How well do first-principles methods describe EuSc3(BO3)4 (C2/c)?

Volume. Measurements give 10.93 Å³/atom (293 K, diffraction). Calculations give 10.89 Å³/atom with r²SCAN.